compound	space group	case	theory	remark	conduction-band effective mass [m_0]	measured
Ga3P2As	Imm2	-	PBEsol+SOC	-	0.07	-
monoclinic AlGa2GdO6	Cm	-	DFT-PBEsol	-	0.31	-
rhombohedral MoSTe	R3m	at 1 GPa	PBE+D3(BJ)	-	0.55	-
2H-zinc sulfide	-	-	DFT (LDA)	-	0.17	electron mass 0.28 m_e (experimental value quoted from Madelung's 1992 compilation)
trigonal lanthanum scandate	P3m1	-	DFT-PBE	-	1.05	-
orthorhombic Cr2OSI2	Pmm2	-	r²SCAN+rVV10	doubtful	1.45	-
orthorhombic Sr3As4	Fdd2	on the lattice of Sr3P4	DFT (r2SCAN)	-	0.34	-
2H-tungsten diselenide	-	-	GLLB-SC	-	0.46	-
trigonal AlGaYN3	P3m1	on the lattice of InGaAlN3	DFT-PBEsol	-	0.21	-
monoclinic Ge2SSe	P21/c	-	r²SCAN+rVV10	-	0.28	-
monoclinic RbBSe3	P21/c	+0.8% biaxial strain in the (100) plane	DFT-PBEsol	-	0.89	-
monoclinic ZnMgO2	Cm	-3% biaxial strain in the (001) plane, other dimensions held	DFT-PBEsol	-	0.27	-
monoclinic SiGe	P21/m	-1.2% biaxial strain in the (001) plane	DFT-PBE	-	0.27	-
rhombohedral BeBaTe2	R-3m	-	revPBE	-	0.33	-
orthorhombic Cs2SiP2	Ibam	-	DFT-PBEsol	-	0.54	-
orthorhombic HZO	P21212	-	DFT-PBEsol	-	1.40	-
rhombohedral AlGaO3	R-3c	-	PBE+D3	-	0.30	-
cubic Ti2SrPbO6	Fm-3m	-	TASK	doubtful	0.70	-
SbNbC2	-	sheet, +2.4% uniaxial strain in its plane, at right angles to a shortest lattice vector	DFT (LDA)	-	0.28	-
Ba2SnGeTe4	-	sheet	vdW-DF-cx	-	0.30	-
orthorhombic Zn2SeTe	Pmn21	-	DFT-PBEsol	-	0.09	-
orthorhombic Cu2CsBr3	Cmcm	on the lattice of CsCu2I3	GLLB-SC	-	0.45	-
Sn2SiGeO8	Immm	-0.75% biaxial strain in the (001) plane	DFT-PBE	-	0.24	-
rhombohedral Zn2Cd3O5	R-3m	on the lattice of Mg3Zn2O5	DFT-PBEsol	-	0.21	-